Compound; Symmetry; Case; Theory; Remark; Result; observed
Ta₄Ir₅Sb₅; I4̄; -; DFT (r2SCAN); -; "powder d_eff 1.85 pm/V; maximum second-order NLO coefficient d for co-polarized fundamental and SH waves 2.52 pm/V"; -
YCo₃B₂; P6/mmm; -; DFT (r2SCAN); The state that began with all its spins parallel has moments of quite other sizes, and lies 16 meV per spin above this order in r2SCAN, which is far less than in the model. So its spins don't follow the model, and none of these values can be relied on; TCW 37 K; -
thorium nitride bromide (ThNBr); P4/nmm; point defect Tm_Th, in the growth that favours it most; r2SCAN+rVV10 with HSE06 band edges; -; ΔEf(q = +2) with the Fermi energy at the VBM -0.12 eV; -
SrAuF₆; P1̄; -; DFT (r2SCAN); -; "EFG Vzz (Au) -22.4 ×10²¹ V/m²; asymmetry parameter η of the Au EFG tensor 0.19"; -
HfPtAl2; Cmcm; -; DFT (r2SCAN); -; "EFG Vzz (Hf) -17.5 ×10²¹ V/m²; asymmetry parameter η of the Hf EFG tensor 0.66; size of the Hf NMR quadrupolar coupling CQ 1422 MHz; highest nuclear quadrupole resonance frequency of hafnium 291 MHz; EFG Vzz (Pt) 18.5 ×10²¹ V/m²; asymmetry parameter η of the Pt EFG tensor 0.08"; -
IrPt2Ag; R-3m; 193Ir Mössbauer spectrum; DFT (r2SCAN); -; "quadrupolar splitting for Ir 0.43 mm/s; EFG Vzz (Ir) 2.79 ×10²¹ V/m²; asymmetry parameter η of the Ir EFG tensor 0.00"; -
Ti3Sn7O20; Cmmm; Nb on Ti's site, site 4l at 0 0.5 0.3; r2SCAN with HSE06 band edges; further charges may be stable; "(+1/0) level relative to the valence band maximum 3.03 eV; (+1/0) level's depth below the conduction band minimum 0.68 eV"; -
FeSn2; I4/mcm; -; r2SCAN + spin-orbit coupling; -; orbital moment of Fe for a-axis magnetisation 0.085 Bohr magnetons; -
Sr₅IrAu; C2/c; -; DFT (r2SCAN); -; "EFG Vzz (Ir) 3.77 ×10²¹ V/m²; asymmetry parameter η of the Ir EFG tensor 0.96; size of the Ir NMR quadrupolar coupling CQ 74.4 MHz; highest nuclear quadrupole resonance frequency of iridium 42.6 MHz; EFG Vzz (Au) 7.25 ×10²¹ V/m²; asymmetry parameter η of the Au EFG tensor 0.61"; -
ZrAuSn₂; P4/mmm; -; DFT (r2SCAN); -; "size of the Au NMR quadrupolar coupling CQ 183 MHz; highest nuclear quadrupole resonance frequency of gold 91.5 MHz"; -
BaAg₂SiSe₂S₂; C2; -; r2SCAN+rVV10; -; "rms displacement u_rms of Ag along [100] at T = 298 K 0.144 Å; rms vibrational amplitude of Ag in the b direction at 298 K 0.205 Å; rms thermal displacement of Ag atoms parallel to c at 298 K 0.142 Å; rms displacement u_rms of Ba along [100] at T = 298 K 0.126 Å; rms vibrational amplitude of Ba in the b direction at 298 K 0.104 Å; rms thermal displacement of Ba atoms parallel to c at 298 K 0.124 Å"; -
GaSb/AlAs0.25Sb0.75 on GaSb(001); -; -; HSE06 + spin-orbit coupling; -; conduction band step from GaSb to AlAs₀.₂₅Sb₀.₇₅ 0.280 eV; -
C14H11LiO4; P-1; Cl on O's site, site 2i at 0.34 0.28 0.1, in equilibrium with the phases into which the crystal would decompose; r2SCAN+rVV10 with HSE06 band edges; -; ΔEf(q = +1) with the Fermi energy at the VBM -0.04 eV; -
Ba₂ZnAsN; P2₁/m; -; HSE06 + spin-orbit coupling; -; intrinsic electron or hole concentration at 600 K 4.5e+14 cm^-3; -
Cu₂ZnSiTe₂Se₂; Fmm2; -; DFT (r2SCAN); -; polaron-renormalised hole mass 0.36 m₀; -
KBePO4; Pna21; at 300 K; DFT (r2SCAN); -; "κ_lat (b axis) 1.8 W/(m·K); LTC along the c-axis 2.4 W/(m·K)"; -
ZnGeAs2; P-4m2; holes; HSE06 + spin-orbit coupling; -; "Seebeck coefficient (1e+18 cm⁻³ doping, 900 K) -67 μV/K; Seebeck coefficient (1e+19 cm⁻³ doping, 900 K) 0 μV/K; Seebeck coefficient (1e+20 cm⁻³ doping, 900 K) 199 μV/K; Seebeck coefficient (1e+21 cm⁻³ doping, 900 K) 100 μV/K"; -
NiPdAs; P6̄2m; -; DFT (r2SCAN); -; real part of the dielectric constant at a wavelength of 633 nm 0.47; -
W₂MoTe₄Se₂; P3m1; hole transport; HSE06 + spin-orbit coupling; -; Seebeck coefficient (1e+21 cm⁻³ doping, 300 K) 21 μV/K; -
ThOTe; P4/nmm; on the r2SCAN structure; G0W0 from r2SCAN, plus r2SCAN's shift by spin-orbit coupling; it relaxed far from the starting structure; calculated Eg 1.5 eV; optical gap 1.45 eV (at an unstated temperature, by optical absorption, on a single crystal)
WPt₅Cu₂; I4/mmm; -; DFT (r2SCAN); -; "size of the Cu NMR quadrupolar coupling CQ 0.272 MHz; highest nuclear quadrupole resonance frequency of copper 0.136 MHz"; -
rhombohedral BaTiO₃(112̄0) on an InGaN₂(100) [wurtzite (11-20)] substrate; -; -; r2SCAN+rVV10 with HSE06 band edges; -; "valence band step from InGaN₂ to BaTiO₃ -1.92 eV; conduction band step from InGaN₂ to BaTiO₃ 0.15 eV"; -
La₂IrAgAu; P4/nmm; 197Au Mössbauer parameters; DFT (r2SCAN); -; "quadrupolar splitting for Au -2.09 mm/s; EFG Vzz (Au) -19.7 ×10²¹ V/m²; asymmetry parameter η of the Au EFG tensor 0.00"; -
MnSnGeO₆; P4₂nm; -; r2SCAN + spin-orbit coupling; -; "m_orb(Mn) for M ∥ c -0.015 Bohr magnetons; orbital moment of Mn for a-axis magnetisation -0.016 Bohr magnetons"; -
iron vanadate-IV; -; -; r2SCAN + spin-orbit coupling; -; "Fe orbital moment for magnetization along [104] 0.016 Bohr magnetons; Fe orbital moment for magnetization along the b axis 0.016 Bohr magnetons"; -
Sr2Au2Bi; P4/mbm; 197Au Mössbauer spectrum; r2SCAN+rVV10; -; "quadrupolar splitting for Au 2.66 mm/s; EFG Vzz (Au) 24.5 ×10²¹ V/m²; asymmetry parameter η of the Au EFG tensor 0.36"; -
TlHgAuTe₂; P2/c; -; r2SCAN+rVV10; -; "EFG Vzz (Hg) -15.2 ×10²¹ V/m²; asymmetry parameter η of the Hg EFG tensor 0.83; size of the Hg NMR quadrupolar coupling CQ 143 MHz; highest nuclear quadrupole resonance frequency of mercury 79.0 MHz"; -
Bi₇Ta₃O₁₈; P1; point defect W_Ta, site 1a at 0.83 0.65 0.79; r2SCAN with HSE06 band edges; -; emission bandwidth at 300 K for hole capture by a center of charge 0 0.61 eV; -
TeS; P1; -; r2SCAN+rVV10; -; "rms displacement u_rms of Te along [100] at T = 298 K 0.136 Å; rms vibrational amplitude of Te in the b direction at 298 K 0.145 Å; rms thermal displacement of Te atoms parallel to c at 298 K 0.114 Å; rms displacement u_rms of S along [100] at T = 298 K 0.158 Å; rms vibrational amplitude of S in the b direction at 298 K 0.159 Å; rms thermal displacement of S atoms parallel to c at 298 K 0.116 Å"; -
Zn2AuInS4; I-42m; -; DFT (r2SCAN); -; "EFG Vzz (Au) -2.67 ×10²¹ V/m²; asymmetry parameter η of the Au EFG tensor 0.00"; -
ScMn₂Pt₉; P4/mmm; -; r2SCAN + spin-orbit coupling; -; "m_orb(Sc) for M ∥ c 0.010 Bohr magnetons; m_orb(Mn) for M ∥ c 0.022 Bohr magnetons; orbital moment of Sc for a-axis magnetisation 0.011 Bohr magnetons; orbital moment of Mn for a-axis magnetisation 0.022 Bohr magnetons"; -
(CNS₃Br)(AsF₆); P1̄; -; r2SCAN+rVV10 shifted to the HSE06 gap; -; limiting efficiency of a 0.5-micrometre-thick solar cell based on the direct absorption spectrum 12.5 %; -